Calculated properties

Calculations on InGaAlBP₄ (I4̄) with r2SCAN meta-GGA yield a highest zone-centre vibration of the computed cell of 610.0 cm⁻¹ and an energy of mixing from Ga2AlBP4 and In2AlBP4 in the I-42m structure of 5.977 meV/atom.

Calculations on TaNb2S2Se4 (P3m1) (on the lattice of TaPt2S2Se4) with rVV10 (remark: without LO-TO splitting) yield a highest zone-center phonon of 331 cm⁻¹.

Calculations on Hf4AsC2S (P-6m2) with HSE03 yield a density of states within about 0.2 eV of the Fermi level of 0.294 states/eV per atom.

Calculations on HfCu₂Al (P6₃/mmc) (cell parameters taken from TiCu₂Al) with DFT (PBEsol) yield a density of states within about 0.2 eV of the Fermi level of 0.293 states/eV per atom.

Calculations on Hg3SSe2 (P3m1) with DFT (PBEsol) yield a volume of 27.7 Å³ per atom.

With optPBE-vdW, we obtain for ScPtSn (P6₃mc) a volume of 20.6 Å³ per atom. Experimentally, ScPtSn (P-62c) has a volume of 19.13 Å³/atom (diffraction).

With r2SCAN meta-GGA, we obtain for MoFe₃Si₂ (P4/mmm) (+1.6% [001] uniaxial strain, lateral dimensions fixed) a mean distance to the nearest neighbour of 2.394 Å, a shortest distance from Mo to its first shell of neighbours of 2.639 Å and a longest distance from Mo to its first shell of neighbours of 2.715 Å.

With DFT (PBEsol), we obtain for KBiIn₂I₅Cl (P1) a transverse speed of sound in a polycrystal of 0.650 km/s and an elastic Debye temperature of 62.78 K.

With DFT (PBEsol), we obtain for Mg3CdO4 (Cmmm) (at 5 GPa) a calculated smallest direct gap of 2.700 eV.

With evGW0@r2SCAN, we obtain for RbTlPdF₃Br (Pm) ((001) biaxial strain, ε = -1%) a calculated band gap of 4.59 eV.

With PET-OMAD-S (machine-learned potential), we obtain for Ag2Sc2S3Se (C2) (-2% biaxial strain in the (001) plane) a volume of 23.7 Å³ per atom.

With r2SCAN meta-GGA, we obtain for wurtzite AlN ((101̄0) biaxial strain, ε = -2.4%) an energy relative to the unstrained cell of 16.89 meV/atom and a mean in-plane stress, positive in tension of -10.77 GPa.